r²SCAN gives wurtzite-stannite CZGeS a static dielectric constant of 10.
r²SCAN gives the (112) surface of ZrNb2Pd9 (I4/mmm) a work function of 4.2 eV.
r²SCAN gives the (310) facet of Lu2ZnSe4 (Fd-3m) a surface energy of 0.7 J/m².
Boltzmann equation in r2SCAN gives FeSi-type OsSi (P213) a ratio of the best direction's lattice thermal conductivity to the worst's at 300 K by the Boltzmann equation in r2SCAN of 1.00, a lattice thermal conductivity in its worst direction at 300 K by the Boltzmann equation in r2SCAN of 18.04 W/(m K), a mean width of the phonons, as a share of their frequency, in r2SCAN at 300 K of 0.5 % and a mean lattice thermal conductivity at 300 K by the Boltzmann equation in r2SCAN of 18.04 W/(m K).
r²SCAN gives MgAs2 (I4122) a density of 3.98 g/cm³, an energy above competing phases of 46 meV/atom and a cohesive energy of 2.91 eV/atom.
Boltzmann equation in r2SCAN predicts that wurtzite-derived Zn3MoN4 has a share of the lattice thermal conductivity that is tunnelling between modes at 300 K by the Boltzmann equation in r2SCAN of 0.83 %, a ratio of the best direction's lattice thermal conductivity to the worst's at 300 K by the Boltzmann equation in r2SCAN of 1.21, a lattice thermal conductivity in its worst direction at 300 K by the Boltzmann equation in r2SCAN of 28.97 W/(m K), a mean width of the phonons, as a share of their frequency, at 300 K by the Boltzmann equation in r2SCAN of 1.08 %, a mean lattice thermal conductivity at 300 K by the Boltzmann equation in r2SCAN of 31.49 W/(m K) and a mean lattice thermal conductivity in r2SCAN at 300 K in grains of 20 nm of 5.53 W/(m K).
r2SCAN+U predicts that Li2Mn3P9O28 (P-1) has a density of 3.15 g/cm³ and an energy above competing phases of 29 meV/atom.
r²SCAN predicts that LiHfPd (P4/nmm) has a formation energy of -0.5 eV per atom.
r²SCAN gives TmPtAs (P63/mmc) (remark: 4f moments left out) a net magnetic moment of 0.0 μB per atom.
r2SCAN+rVV10 predicts that the (10-11) surface of SrCu4As2 (R-3m) has a work function of 3.9 eV.
r2SCAN with the gap of HSE06, with independent particles predicts that BaRuO4 (P21/c) (gap: HSE06, wavelength: 225, period: 100, width: 30, height: 150) has a film's refractive index n at 225 nm of 2.14 and a film's extinction coefficient k at 225 nm of 0.43.
HSE predicts that double perovskite Sr2AlTaO6 (Fm-3m) has a computed least direct gap of 5.23 eV and a computed band gap with spin-orbit coupling of 5.13 eV.
r²SCAN predicts that the (321) facet of tetragonal pentatantalum trisilicide has a surface energy of 2.7 J/m².
the Boltzmann equation for a metal (r2SCAN, scaled by Ziman's formula, with PBEsol's spin-orbit correction) gives Mg2IrCu3 (R-3m) a phonon-limited resistivity at 77 K by Ziman's formula in r2SCAN, with any correction for spin-orbit coupling of 2.64 μΩ cm.
r²SCAN predicts that Hf2ZrIrN (Cmcm) has a bulk modulus of 194 GPa.
r2SCAN+D4 predicts that silicon monotelluride (SiTe) (Pnma) has a net magnetic moment of 0.0 μB per atom.
Boltzmann equation in r2SCAN, with Sc's mass set to 175 predicts that Sc3AlO6 (R-3) (temperature: 300, grain: 20, mass of: Sc, mass: 175.0) has a share of the lattice thermal conductivity that is tunnelling between modes at 300 K by the Boltzmann equation in r2SCAN, with one element's mass changed of 3.84 %, a share of the heat-carrying phonons' scattering that is by four-phonon collisions at 300 K by the Boltzmann equation in r2SCAN, with one element's mass changed of 2.5 %, a free path beyond which half of the heat is carried at 300 K by the Boltzmann equation in r2SCAN, with one element's mass changed of 121.1 nm, a lattice thermal conductivity along a at 300 K by the Boltzmann equation in r2SCAN, with one element's mass changed of 14.05 W/(m K), a lattice thermal conductivity along b at 300 K by the Boltzmann equation in r2SCAN, with one element's mass changed of 14.05 W/(m K) and a lattice thermal conductivity along c at 300 K by the Boltzmann equation in r2SCAN, with one element's mass changed of 12.12 W/(m K).
AMSET (on r2SCAN's bands) predicts that KSbSe2 (P-1) has a mobility of electrons in the photodiode of 11.6 cm²/(V s) and a mobility of holes in the photodiode of 0.9 cm²/(V s).
r2SCAN+rVV10 predicts that HgVO3 (P-1) has a lattice thermal conductivity along a at 300 K by the Boltzmann equation in r2SCAN of 3.52 W/(m K), a lattice thermal conductivity along b at 300 K by the Boltzmann equation in r2SCAN of 1.36 W/(m K), a lattice thermal conductivity along c at 300 K by the Boltzmann equation in r2SCAN of 1.65 W/(m K), a free path beyond which half of the heat is carried at 300 K by the Boltzmann equation in r2SCAN of 3.7 nm, a mean lattice thermal conductivity with one isotope of each element at 300 K by the Boltzmann equation in r2SCAN of 2.10 W/(m K) and a share of the heat-carrying phonons' scattering that is by four-phonon collisions at 300 K by the Boltzmann equation in r2SCAN of 19.1 %.
r²SCAN predicts that copper aluminium ditelluride (CuAlTe2) (I-42d) (temperature: 300, carriers: electrons, doping: 19) has a share of polar phonons in the pure crystal's scattering of electrons at 300 K of 90 %, a rate at which polar phonons scatter electrons in the pure crystal at 300 K of 8.8 per ps, an electrons' deformation potential of 5.4 eV, an electronic permittivity, as AMSET was given it of 8.6, a static permittivity, as AMSET was given it of 10.1 and a polar phonon's effective energy of 35 meV.
r2SCAN+U gives MgV5O12 (P1) a free path beyond which half of the heat is carried at 300 K by the Boltzmann equation in r2SCAN+U of 10.1 nm, a share of the heat-carrying phonons' scattering that is by four-phonon collisions at 300 K by the Boltzmann equation in r2SCAN+U of 24.7 % and a share of the lattice thermal conductivity in r2SCAN+U at 300 K that is left in grains of 50 nm of 77.3 %.
r²SCAN gives L21 Co2HfAl a largest atomic moment of 1.17 μB, a magnetisation of 0.00 T, a size of the spin polarisation at Fermi level of 0.00 % and a lead of parallel spins over the best other order of -37 meV per magnetic atom. Experiment gives it a saturation moment per atom of 0.205 μB.
r²SCAN predicts that TiFeAs (P-62m) has a root-mean-square Fermi velocity of 1.78 10⁵ m/s, a plasma frequency along a of 1.23 eV, a plasma frequency along b of 1.23 eV and a plasma frequency along c of 2.41 eV.
Eliashberg theory (on r2SCAN's linear response, with PBEsol's spin-orbit correction) predicts that Hf3InN (Cmcm) has a product of λ and the phonons' mean square energy in r2SCAN, with any correction for spin-orbit coupling of 213 meV² and a logarithmic mean energy of the phonons that couple of 15.2 meV.